First-principles data

1. Ba2GeO4 (space group I4/mmm, No. 139): HISS lowest zone-center optical phonon frequency (negative if imaginary) 107.8 cm⁻¹
2. Ru3Ga (space group I4/mmm, No. 139): PBEsol+SOC DOS within ~0.2 eV of E_F 1.172 states/eV per atom
3. rhombohedral BN, +2% (0001) biaxial strain: r2SCAN+rVV10 lowest zone-center optical phonon frequency (negative if imaginary) 767.2 cm⁻¹
4. TaVCN (space group Imm2, No. 44): r2SCAN resistivity ρ at 300 K 70 micro-ohm cm
5. B3PAsSb (space group Cm, No. 8): B3LYP calculated direct gap E_g,dir 2.417 eV
6. Cd3PbSn2Se4Te2 (space group C2, No. 5): HSE06 (remark: doubtful: the cell and its end members may not have kept one structure) ΔH_mix relative to Pb2SnSe2Te (Immm) and Cd2SnSe2Te (Immm) 4.550 meV/atom
7. 2H-WSe2 (space group P63/mmc), -1% uniaxial strain along [0001]: r2SCAN+D3(BJ) V/N 20 Å³/atom [experiment: unstrained WSe2 (P63/mmc): volume 20.15 Å³/atom (diffraction)]
8. HGaO2 (space group R3m, No. 160): PBEsol on HSE06 bands + spin-orbit coupling direction-averaged μ_e at room temperature 116.5 cm2/V·s, electron mobility (⊥ c, 300 K) 131.8 cm2/V·s, electron mobility along the c axis at room temperature 85.96 cm2/V·s
9. Y3SiC (space group Pm-3m): MACE-MPA-0 (machine-learned potential) V/N 22 Å³/atom
10. CoSn2 (space group I4/mcm, No. 140): r2SCAN a-axis length 6.312 angstrom, length of lattice vector c 5.425 angstrom, volumetric mass density 9.106 g/cm³, mean nearest-neighbour distance 2.714 angstrom, minimum distance from Co to its nearest neighbors 2.712 angstrom, longest Co bond length in the first coordination shell 2.715 angstrom [experiment: a = 6.36 Å (tI12)]
11. K3Au3P2 (space group R-3m, No. 166): r2SCAN directional harmonic mean hole mass ⟨1/m_h*⟩⁻¹ 0.678 m0
12. SrNiCu2 (space group R3m): SCAN (remark: doubtful: it includes the strain energy of another functional's geometry) E_f -0.1 eV per atom
13. Ta3Ru4Cu (space group Pmmm, No. 47), ε_[001] = +4.5%, uniaxial: r2SCAN (remark: without LO-TO splitting) maximum zone-center phonon frequency (no LO-TO splitting) 228 cm⁻¹
14. Ca3NP (space group P63/mmc, No. 194): r2SCAN50 calculated energy band gap 3.6 eV
15. HfTaAl4 (space group F-43m, No. 216): PBEsol DOS within ~0.2 eV of E_F 0.453 states/eV per atom, isotropic shear modulus μ (Hill approximation) 95.90 GPa, modulus of elasticity (Hill average) 234.1 GPa, elastic constant C11 283.1 GPa, elastic constant C12 67.98 GPa, elastic constant C44 88.82 GPa
16. ZnCd5S4Te2 (space group P1, No. 1): HSE06 E_f -0.7 eV per atom
17. Rb2NaP (space group P63/mmc, No. 194), +0.75% (0001) biaxial strain: HSE06 (remark: without LO-TO splitting) maximum zone-center phonon frequency (no LO-TO splitting) 175 cm⁻¹
18. Ca2Cu3 (space group Immm, No. 71): PBEsol polycrystalline longitudinal sound velocity 4.415 km/s, polycrystalline transverse sound velocity 2.303 km/s, Debye temperature from elastic constants 286.3 K
19. Ca4Pt (space group P2/m): PBEsol average distance from the Ca site to the atoms in its nearest-neighbour shell 2.784 angstrom
20. Mg2SeTe (space group R3m): HSEsol calculated energy band gap 2.5 eV
21. Ti3VAl2C2 (space group P3m1, No. 156): OFR2 V/N 13 Å³/atom
22. CO2 (space group Ibam, No. 72): r2SCAN-L V/N 8 Å³/atom [experiment: CO2 (Pa-3): volume 14.82 Å³/atom (150 K, diffraction)]
23. TaCu (space group P-6m2, No. 187): vdW-DF V/N 16 Å³/atom
24. Ti6CuSn2 (space group P-62m, No. 189): r2SCAN E_f -0.2 eV per atom